Computed values

formula  space group  system  theory  cell volume per atom [A^3/atom]  measured
Al5 As2 N2 P1  R3m  -1.6% [0001] uniaxial strain  PET-OMAD-S (machine-learned potential)  16.8  -
Ge3 O8 Si1  P2/m  ε_biax = +2% in the (100) plane  GGA-PBE  9.5  -
C7 Hf3 Nb2 Ti2  Imm2  under 10 GPa  PET-MAD-S 1.6 (machine-learned potential)  11.0  -
ThB12  Fm-3m  -  PET-OMat-S (machine-learned potential)  8.4  -
2H-SiC  -  starting prototype: wurtzite  Tersoff (force field)  10.1  volume = 10.34 Å³/atom (diffraction)
B1 Li1 Zn3  P6/mmm  under 12 GPa  MACE-MPA-0 (machine-learned potential)  12.3  -
MgZn7O8  Pm  -  GGA-PBEsol  11.8  -
K4CuMnF8  P4/mmm  -  PBE+U  16.7  -
Mo  Fm-3m  -  rev-vdW-DF2  15.8  Mo (Im-3m): volume = 15.58 Å³/atom (diffraction)
Al1 Ga2 Sb3  P3m1  -  PET-MAD-S 1.6 (machine-learned potential)  29.1  -
NiAg2In  P3m1  at 2 GPa  PET-OMat-S (machine-learned potential)  17.1  -
AuH4BiO4  P2/m  -  PBE+D3(BJ)  11.5  -